When B6N5P in No. 8 is calculated with GFN1-xTB (tight binding), the Hill shear modulus is 271.5 GPa, the E_VRH is 633.5 GPa, the Poisson's ratio from the Hill-averaged bulk and shear moduli is 0.167, the Vickers hardness (empirical model) is 41.00 GPa and the isotropic aggregate V_P is 14.27 km/s.
Measurements on MgZn2O3 (alloy, P63mc) find a band gap of 3.99 eV (film, optical transmission). We ran LDA on MgZn2O3 in C2/m (+1.6% uniaxial strain along [100]) and found that its calculated VBM–CBM gap is 1.69 eV.
When indium (In) in No. 166 is calculated with r²SCAN (remark: doubtful: the k-mesh, or the interpolation on it, may be too coarse), the highest Γ-point phonon frequency of the simulation cell is 135.9 cm^-1.
When InAl5P2As4 in No. 25 (biaxial ε_∥ = -1.2%, (010) plane) is calculated with PET-OMat-S (machine-learned potential), the volume is 23.1 Å^3/atom.